Calculated properties

## Rb2HgZnF6 in Fm-3m
r²SCAN results
V/N: 16.1 Å³ per atom

## Sr2TeBr2 in R-3m
GLLB-SC results
reciprocal of the direction-averaged inverse hole effective mass: 0.845 mₑ

## Nb2MoRu4Cu in P4/mmm
HSE results
computed electronic band gap: 0.00 eV

## Sc2InAlN4 in R-3m
GGA-PBEsol results
electron effective mass: 0.53 mₑ

## KIrSe2 in R-3m
DFT-LDA results
heat of formation: -0.67 eV/atom

## chalcopyrite zinc tin diarsenide
optPBE-vdW results
wavenumber of the lowest-lying optical phonon at the Brillouin zone centre (negative if imaginary): 59.15 cm^-1

## In4P2AsSb in P3m1
HSE results
heat of formation: -0.27 eV/atom

## CdHgZn4Te6 in P3m1
GGA-PBEsol results
second-order elastic constant C13: 28.03 GPa
second-order elastic constant C33: 91.79 GPa
second-order elastic constant C44: 15.63 GPa
Poisson's ratio (Hill): 0.319
longitudinal acoustic velocity (polycrystalline average): 3.404 km/s
shear sound speed (polycrystalline): 1.755 km/s

## In2BiPO8 in Immm
HSE results
heat of formation: -1.35 eV/atom

## NaLi2Sb in Amm2
LMBJ results
electron effective mass: 0.30 mₑ

## Ca2AuB in R3m
mBEEF results
DOS near EF (about ±0.2 eV): 0.619 states/eV per atom
mean magnitude of the group velocity on the Fermi surface: 4.170 10⁵ m/s

## Ta2Ru2NiCo3 in C2/m
r²SCAN results
V/N: 12.8 Å³ per atom

## HfSeH2 in R3m, -1.5% biaxial strain in the (0001) plane
GGA-PBEsol results
wavenumber of the lowest-lying optical phonon at the Brillouin zone centre (negative if imaginary): 173.8 cm^-1

## CsRbLi2I4 in Imm2, +2% biaxial strain in the (100) plane
DSH results
computed min. direct gap: 6.408 eV

## Ba2LuPO6 in Fm-3m
rSCAN results
heat of formation: -2.98 eV/atom

## BaSrAg in I4mm
r²SCAN results
V/N: 40.6 Å³ per atom

## SrCaMg4Ga2Sn2 in Amm2
PET-MAD-S 1.6 (machine-learned potential) results
V/N: 25.3 Å³ per atom

## TaPd3 in Fmmm
HSE results
V/N: 15.1 Å³ per atom
expt.: TaPd3 (I4/mmm): volume = 15.01 Å³/atom (diffraction)

## Zr2N in I41/amd, +3% biaxial strain in the (001) plane
r2SCAN+SOC results
V/N: 17.0 Å³ per atom

## YInAl2N4 in I-4, +1.5% biaxial strain in the (001) plane
r²SCAN results
remark: without LO-TO splitting
highest phonon wavenumber at q = 0 (without LO–TO splitting): 688 cm^-1

## Ba3SrAu2O4I2 in Cm
MACE-MPA-0 (machine-learned potential) results
shear sound speed (polycrystalline): 1.409 km/s
Debye temperature derived from elastic moduli: 154.3 K

## In4AlP4Sb in Imm2
GGA-PBEsol results
shear sound speed (polycrystalline): 2.530 km/s
Debye temperature derived from elastic moduli: 284.3 K

## Au3Ag3Sn2 in P-6m2, on the lattice of Ni3Ag3Sn2
GGA-PBEsol results
DOS near EF (about ±0.2 eV): 0.230 states/eV per atom

## VIr2Zn in P4/mmm, +2% biaxial strain in the (001) plane
vdW-DF-C09 results
DOS near EF (about ±0.2 eV): 0.801 states/eV per atom
mean magnitude of the group velocity on the Fermi surface: 4.481 10⁵ m/s

## Al5NPAs3 in Cm
r²SCAN results
V/N: 19.3 Å³ per atom

## Hf2CN4 in P-3m1, +2% uniaxial strain along [0001], other dimensions held
GGA-PBEsol results
computed electronic band gap: 2.46 eV

## Rb3Sc2AlSb3H3 in R3
PET-OMat-S (machine-learned potential) results
Voigt–Reuss–Hill shear modulus: 7.17 GPa
Young's modulus (Voigt–Reuss–Hill average): 19.29 GPa
maximum phonon frequency at Γ (simulation cell): 1535 cm^-1
ΔE_mix vs. P3m1 RbScSbH and P3m1 RbAlSbH: 14.04 meV atom⁻¹
Poisson's ratio (Hill): 0.344
longitudinal acoustic velocity (polycrystalline average): 3.010 km/s

## D022-TiGa3 in I4/mmm
PET-OMAD-S (machine-learned potential) results
bulk modulus B: 105 GPa

## disodium oxide in Pnma
r²SCAN results
volumetric mass density: 2.676 g/cm^3
average nearest-neighbour interatomic distance: 2.333 Å
lattice parameter a: 6.014 Å
b-axis length: 3.656 Å
lattice parameter c: 6.996 Å
mean radius of the first coordination shell around the sodium site: 2.374 Å
expt.: Na2O (fluorite, Fm-3m): density = 2.39 g/cm³ (X-ray)

## tetragonal strontium tungsten oxide, +1.6% uniaxial strain along [110], other dimensions held
SCAN0 results
computed electronic band gap: 7.09 eV

## cubic zirconium monocarbide, +2% uniaxial strain along [111]
rev-vdW-DF2 results
V/N: 13.1 Å³ per atom
expt.: unstrained ZrC (Fm-3m): volume = 12.98 Å³/atom (298 K, diffraction)

## Ru3Zn in P-6m2
r2SCAN+rVV10 results
computed electronic band gap: 0.00 eV